Simulation summary

Crystal	Space group	Case	experimental value	Theory	Volume [Å³/atom]
tetragonal Pt3ScGe	P4mm	-	-	OFR2	17.9
tetragonal Pt2Mn2Y5Er3	I-4m2	-	-	PBE	25.6
trigonal ZrMo2O8 (zirconium molybdate)	P-3m1	-	ZrMo2O8 (C2/c): volume = 13.00 Å³/atom (diffraction)	HSE06+D3(BJ)	15.4
monoclinic ZnNaCsS2	C2/c	uniaxially strained by +1.5% along [100]	-	MACE-MPA-0+D3(BJ) (machine-learned potential)	25.9
FeNi2Ga	P4/mmm	at 5 GPa	-	SevenNet-l3i5 (machine-learned potential)	11.5
tetragonal Cd2Zn4Ru	I4/mmm	-	-	r2SCAN+rVV10	16.6
Y4Te3S4	C2/m	-	-	PET-OMat-S (machine-learned potential)	28.0
rhombohedral Al5Ta	R32	-	-	MACE-MPA-0 (machine-learned potential)	15.7
tetragonal Ag2Y3La	P4/mmm	uniaxially strained by +1.2% along [110]	-	SevenNet-l3i5 (machine-learned potential)	28.2
C5H8NO3PSe	P21/c	-	-	MACE-MPA-0+D3(BJ) (machine-learned potential)	11.6
Y3RuSn3Ge2	P-62m	-	-	PBEsol	21.8
Ti5Ga2N3	R-3m	at 2 GPa	-	PET-OMat-S (machine-learned potential)	12.3
Na2SrBe2F8	R-3m	-	-	SevenNet-0+D3(BJ) (machine-learned potential)	11.6
orthorhombic Cd2MgSSe2	Imm2	-	-	HISS+SOC	26.4
rhombohedral Sb3S4	R-3m	-	-	LDA	22.9
CoPtNi	P3m1	+3% biaxial strain in the (11-20) plane	-	PBEsol	12.8
cubic Cu3BeO4	P-43m	-	-	N12	9.8
tetragonal Au8Mo	I4/mmm	-	-	SevenNet-0 (machine-learned potential)	17.6
cubic Ar (argon)	Fm-3m	at 4 GPa	-	r2SCAN+D3(BJ)	25.9
orthorhombic In2O2ClBr	Pmm2	-	-	MACE-MPA-0+D3(BJ) (machine-learned potential)	20.8
tetragonal SnCdCu2Te4	I-4	-	-	r2SCAN	30.2
Ti2CrIr2CuGa2	P-4m2	+1.5% uniaxial strain along [100]	-	PBEsol	13.7
tetragonal In5Ni	I4/mcm	-	-	r2SCAN	22.2
triclinic C16H4Br4N4	P-1	-	-	PET-MAD-S 1.6+D3(BJ) (machine-learned potential)	13.6
triclinic Ag2B2S3Se	P1	P1 configuration, 42% heteroatomic pairs	-	r2SCAN	16.8
rhombohedral RuO3 (ruthenium trioxide)	R-3c	-	-	r2SCAN	10.9
hexagonal AlTi2O	P6_3/mmc	-	-	r2SCAN	12.8
cubic AuInSb	F-43m	-	-	MS2	24.5
trigonal NiCo2Mo3Si3	P3m1	uniaxially strained by +1% along [1-100]	-	HSE06	13.9
rhombohedral SrBr2 (strontium bromide)	R-3m	-	SrBr2 (P4/n): volume = 32.08 Å³/atom (diffraction)	PET-OMat-S+D3(BJ) (machine-learned potential)	36.2
tetragonal Cd2GeSe4	I-42m	-	-	r2SCAN	28.8
Mg2V2O7	P-1	-0.5% uniaxial strain along [010]	unstrained Mg2V2O7 (P-1): volume = 12.13 Å³/atom (diffraction)	r2SCAN	12.0